Computed values

Within PBE, B1 lanthanum monosulfide (at 2 GPa) is found to have an a of 5.836 Å, a density of 5.713 g/cm^3, an average distance from each atom to its closest neighbor of 2.918 Å, a shortest S nearest-neighbour distance of 2.918 Å, a d_max from S to its first coordination shell of 2.918 Å and a dilatation ΔV/V of -2.314 %. As measured, LaS (Fm-3m) at ambient pressure has a = 5.854 Å. As measured, LaS (cubic, Fm-3m) at ambient pressure has a density of 5.75 g/cm³.